First-principles data

[hybrid DFT (HSE06)] Ga2AlB2As5 (space group R3m): calculated energy band gap = 0.89 eV
[r2SCAN-L] NbRuRhAl (space group I-4m2): calculated energy band gap = 0.00 eV
[DFT (r2SCAN)] BaAg2As2 (space group I4/mmm): DOS within ~0.2 eV of EF = 0.335 states/eV per atom
[evGW0@PBEsol] ordered In0.5Ga0.25Al0.25P (space group Cm), biaxially strained by -3.6% in the (100) plane, cell otherwise fixed: calculated energy band gap = 1.55 eV [lab value: unstrained In0.5Ga0.25Al0.25P (alloy, F-43m): band gap = 2.25 eV (disordered alloy, at direct-indirect crossover composition)]
[DFT (r2SCAN)] Li3Nb3FeOs2Sn3 (space group Imm2): cell volume per atom = 15.4 Å3/atom
[TM] Ni2CuIn4 (space group I4/mmm): cell volume per atom = 17.1 Å3/atom
[MACE-MPA-0 (machine-learned potential)] LaNbO4 (space group Cmc21): cell volume per atom = 14.2 Å3/atom [lab value: LaNbO4 (C2/c): volume = 13.85 Å³/atom (diffraction)]
[DFT-PBEsol] Fr2ZnF5 (space group P4/mmm), -1% uniaxial strain along [110]: calculated energy band gap = 0.00 eV
[DFT (r2SCAN)] ordered Ga0.5Al0.5P0.5Sb0.5 (space group R3m): lowest optical phonon frequency at Γ (imaginary shown as negative) = 76.38 1/cm, average lattice thermal conductivity at room temperature = 32.24 W/m-K, κph(300 K) perpendicular to the c axis = 35.94 W/m-K, lattice thermal conductivity κL along c at room temperature = 24.86 W/m-K, isotropic average of the lattice thermal conductivity tensor at room temperature in the absence of isotopic disorder = 33.04 W/m-K
[DFT-PBEsol] ordered K2S0.5Te0.5 (space group R-3m): C33 = 27.51 GPa, C44 = 8.96 GPa, Poisson's ratio from the Hill-averaged bulk and shear moduli = 0.301, polycrystalline longitudinal elastic wave velocity vl = 3.438 km s⁻¹, polycrystalline transverse sound velocity = 1.835 km s⁻¹, θD^el = 180.8 K
[hybrid DFT (HSE06)] Ca2AuAl7 (space group P-4m2) (remark: doubtful: it includes the strain energy of another functional's geometry): formation enthalpy = -0.33 eV/atom
[DFT-PBEsol] ordered Mo0.375W0.625 (space group Pmm2): bulk modulus K = 301 GPa
[B3LYP+SOC] chalcopyrite CdSiAs2 (space group I-42d), shear strain of +1.5% between the [110] and [001] directions (remark: without LO-TO splitting): top zone-centre optical mode = 373 1/cm
[hybrid DFT (HSE06)] Rh3NiAl4 (space group P4/mmm): cell volume per atom = 12.8 Å3/atom
[DFT-PBEsol] ordered Al0.25In0.75P0.5As0.25Sb0.25 (space group P1), -1% axial strain in the [010] direction (remark: without LO-TO splitting): top zone-centre optical mode = 406 1/cm
[PBEsol+D3] Al6PAs5 (space group P-4m2), external pressure of 3 GPa: calculated min. direct gap = 1.246 eV
[BEEF-vdW] YPtPdIn (space group F-43m): DOS within ~0.2 eV of EF = 0.504 states/eV per atom, average Fermi velocity = 6.945 10⁵ m/s
[optB88-vdW] ordered W0.5Mo0.5Pt2 (space group P4/mmm), +2.4% axial strain in the [001] direction: cell volume per atom = 15.8 Å3/atom
[BLYP] NaHg2GaS4 (space group I-42m), at the lattice parameters of AgHg2GaS4: lowest optical phonon frequency at Γ (imaginary shown as negative) = 23.92 1/cm
[GLLB-SC] Na3InI2Cl4 (space group P-1): calculated energy band gap = 3.84 eV
[hybrid DFT (HSE06)] ZrZn2Ga (space group P4/mmm) (remark: doubtful: it includes the strain energy of another functional's geometry): formation enthalpy = -0.47 eV/atom
[DFT-PBEsol] SrPbHf2S2O4 (space group Cm): static dielectric constant κ = 47.1
[hybrid DFT (HSE06)] Mg3MoP4 (space group Pmn21), -1% axial strain in the [100] direction: calculated min. direct gap = 1.433 eV, strain energy = 0.313 meV per atom, σ (uniaxial, tension positive) = -0.423 GPa
[DFT (r2SCAN)] TiMoGe4 (space group F222): volumetric mass density = 7.753 g cm⁻³, mean nearest-neighbour (NN) spacing = 2.586 Å, lattice parameter a = 4.896 Å, b = 8.716 Å, unit cell dimension c = 8.720 Å, Mo-site bond length averaged over the 10 nearest neighbours = 2.772 Å